PBE run on ScHF in No. 216 finished: volume = 11.0 Å³ per atom
rSCAN run on LaIn3 in No. 221 finished: volume = 27.0 Å³ per atom
PBE run on ordered Zn0.5Cd0.5Se in No. 156, (0001) plane strained biaxially by +2.4% finished: volume = 27.3 Å³ per atom
SevenNet-0 (machine-learned potential) run on ordered Sn0.125Si0.375Ge0.5 in No. 156 finished: volume = 23.6 Å³ per atom
PBEsol run on TiNiSi2 in No. 123 finished: volume = 12.4 Å³ per atom
PBE run on ordered Zr0.5Ti0.5Si2 in No. 22, under uniaxial strain of +0.8% in the [010] direction finished: volume = 15.6 Å³ per atom
PBEsol run on MnFe2Ni9 in No. 123, (001) plane strained biaxially by +0.5% finished: volume = 10.7 Å³ per atom
PET-OMat-S (machine-learned potential) run on breithauptite (NiSb) in No. 194, starting from the P63/mmc structure finished: volume = 17.5 Å³ per atom [lab value: volume = 17.22 Å³/atom (diffraction)]
revPBE run on Ruddlesden-Popper Sr3Mo2O7 in I4/mmm finished: volume = 14.0 Å³ per atom
PBEsol run on LiYS2 in No. 166 finished: volume = 19.6 Å³ per atom
r2SCAN+D3(BJ) run on SbTeI in No. 14 finished: volume = 37.9 Å³ per atom [lab value: SbTeI (C2/m): volume = 34.63 Å³/atom (diffraction)]
r2SCAN run on K2NiF4-type Sr2TiO4 finished: volume = 13.6 Å³ per atom [lab value: volume = 13.58 Å³/atom (diffraction)]
r2SCAN run on hexagonal Ag2O in P-3m1, +2% uniaxial strain along [11-20] finished: volume = 14.3 Å³ per atom [lab value: unstrained Ag2O (Pn-3m): volume = 17.98 Å³/atom (diffraction)]
LDA run on GeAs2STe3 in No. 44, at 3 GPa finished: volume = 24.4 Å³ per atom
PET-OMat-S (machine-learned potential) run on tetragonal perovskite SrSnO3, under uniaxial strain of +2.25% in the [001] direction finished: volume = 13.9 Å³ per atom [lab value: unstrained SrSnO3 (Pnma): volume = 13.07 Å³/atom (diffraction)]
GFN1-xTB (tight binding) run on Ti2CN in P4/mmm finished: volume = 9.5 Å³ per atom